Simulation summary

According to rVV10, InAlP2 [I-42d] has an atomic volume of 23.6 Å³/atom. At the DFT (r2SCAN) level, Co2B [I4/mcm] shows an a-axis lattice constant of 4.917 Å and a c-axis lattice parameter of 4.262 Å. In experiments on Co2B (I4/mcm), a = 5.015, c = 4.22 Å (tetragonal). At the revTPSS level, YAlO₃ [Pnma, No. 62] shows a K0 of 199 GPa. Experimentally, it has a bulk modulus of 192 GPa (GdFeO3-type perovskite, isothermal, from high-pressure compression). At the hybrid DFT (HSE06) level, LuCo3B2 [P6/mmm] shows an a-axis lattice constant of 5.037 Å and a c-axis lattice parameter of 2.977 Å. As measured, it has a = 4.959, c = 3.035 Å (diffraction). At the DFT (PBE) level, K₂SiO₃ [P2₁/c, No. 14] (remark: it relaxed far from the starting structure) shows an a-axis lattice constant of 6.317 Å, a lattice parameter b of 13.344 Å, a c-axis lattice parameter of 15.930 Å and a unit-cell angle β of 108.17 deg. At the AM05 level, scheelite-type BaMoO₄ [I4₁/a, No. 88] shows an atomic volume of 16.7 Å³/atom. Experiment gives it a volume of 16.67 Å³/atom (298 K, diffraction). At the rev-vdW-DF2 level, Ni3Ti-type HfPd₃ shows an a-axis lattice constant of 5.624 Å and a c-axis lattice parameter of 9.227 Å. Experiment gives it a = 5.593, c = 9.193 Å (D0_24). According to vdW-DF-cx, beta-Ti3Au [Pm-3n] has a spin moment at the Ti site of 0.00 μB. According to DFT (r2SCAN), Heusler Ni₂HfAl has an enthalpy of formation of -0.64 eV/atom. In experiments on Ni2HfAl (Fm-3m), the formation enthalpy is -232.8 kJ/mol (high-temperature direct synthesis calorimetry). At the HSE06 with spin-orbit coupling level, orthorhombic Sb₂Se₃ (on the r2SCAN+rVV10 structure) shows a calculated smallest valence-to-conduction band separation at the same k-point of 1.33 eV. When it is measured, the smallest direct gap is 1.17 eV (orthorhombic, 298 K). At the rVV10 level, Au [Fm-3m] shows a K0 of 133 GPa. When it is measured, the bulk modulus is 166 GPa (approximate). At the optB86b-vdW level, euclase (BeAlSiO₄(OH)) shows an enthalpy of formation of -2.71 eV/atom. In experiments on it, the formation enthalpy is -2533 kJ/mol (euclase, 298 K).